First-principles data

According to MACE-MPA-0 (machine-learned potential), InN (biaxially strained by +1.5% in the (0001) plane) has a cell volume per atom of 16.5 Å³/atom. In experiments on unstrained InN (P63mc), the volume is 15.39 Å³/atom (diffraction).
According to PET-OMat-S (machine-learned potential), ZrSn₃S₈ (space group R-3m) has a cell volume per atom of 24.3 Å³/atom.
At the MACE-MPA-0 (machine-learned potential) level, Pb₃CdSn₂S₆ (space group Cmmm) (biaxially strained by +1.5% in the (100) plane) shows a cell volume per atom of 26.1 Å³/atom.
At the MACE-MPA-0 (machine-learned potential) level, Mg₃CuO₄ (space group C2/m) shows a cell volume per atom of 9.7 Å³/atom.